First-principles data

Crystal & Space group & Functional & Remark & net spin moment [μB per atom] & experimental value \\
\hline
HoNi2Si2 & I4/mmm, No. 139 & DFT (r2SCAN) & 4f moments left out & 0.0 & - \\
Ni11V2O16 & Cm & r2SCAN+U & the magnetic order is undecided & 0.3 & - \\
cubic GeSe & P2$_1$3 & r2SCAN+rVV10 & - & 0.0 & - \\
rhombohedral Pd$_5$SbTe$_4$ & R-3m & DFT (r2SCAN) & - & 0.0 & - \\
tetragonal GaAl$_3$As$_4$ & I-42m & hybrid DFT (HSE06) & - & 0.0 & - \\
Mo5P4Te2 & R3m & r2SCAN+D4 & - & 0.0 & - \\
monoclinic As$_2$Te$_2$Se & P2$_1$ & r2SCAN+rVV10 & - & 0.0 & - \\
PoSe3 & P21/m & optB86b-vdW & - & 0.0 & - \\
triclinic CdSnP$_8$ & P-1 & r2SCANh & - & 0.0 & - \\
orthorhombic BaZn$_2$Se$_3$ & Pmn2$_1$ & r2SCAN+rVV10 & - & 0.0 & - \\
tetragonal Zr$_2$CN & I4$_1$/amd & DFT (r2SCAN) & - & 0.0 & - \\
β-As$_2$Te$_3$ & - & optB86b-vdW & - & 0.0 & - \\
rhombohedral Tl$_6$WO$_{12}$ & R-3 & DFT (r2SCAN) & - & 0.0 & - \\
hexagonal CuRhO$_2$ & P6$_3$/mmc & r2SCAN+U & - & 0.0 & - \\
monoclinic Pt$_3$SnO$_8$ & P2/m & DFT (r2SCAN) & - & 0.0 & - \\
monoclinic Mo$_2$O$_5$ & C2/c & r2SCAN+U & - & 0.0 & - \\
BaGe2Se5 & Fd-3m & r2SCAN+rVV10 & - & 0.0 & - \\
CsCl-type VRu & - & DFT (PBEsol) & - & 0.0 & - \\
AuScS2 & R-3m & r2SCAN+rVV10 & - & 0.0 & - \\
rhombohedral HfZr$_2$B$_6$ & R-3m & r2SCAN+rVV10 & - & 0.0 & - \\
Ba2AuP & Fm-3m & DFT (r2SCAN) & - & 0.0 & - \\
Co$_2$MnZrAs$_2$ & I$\bar{4}$2d, #122 & DFT (r2SCAN) & - & 0.5 & - \\
cubic MgPdSn & F-43m & DFT (r2SCAN) & - & 0.0 & - \\
rhombohedral Tl$_2$MgTe$_2$ & R-3m & rev-vdW-DF2 & - & 0.0 & - \\
trigonal Mn$_4$FeGe$_3$ & P-31m & DFT (r2SCAN) & - & 1.9 & Mn0.8Fe0.2Ge0.6 (alloy, P63/mcm): saturation moment per atom 1.469 μB (saturation moment per metal atom) \\
monoclinic K$_2$PdV$_2$O$_7$ & C2/c & DFT (r2SCAN) & - & 0.0 & - \\
Sc3InS6 & R3 & hybrid DFT (HSE06) & - & 0.0 & - \\
rhombohedral SiC & R-3m & DFT (r2SCAN) & - & 0.0 & - \\
Ba4YBi2TaO12 & Cm & DFT (r2SCAN) & - & 0.0 & - \\
tetragonal CoNi$_2$Cu & P4/mmm & DFT (r2SCAN) & - & 0.8 & - \\
KCuTe2Se2 & P212121 & DFT (r2SCAN) & - & 0.0 & - \\
orthorhombic Rb$_4$Hf$_2$(O$_2$)F$_{10}$ & Pnnm & r2SCAN+rVV10 & - & 0.0 & - \\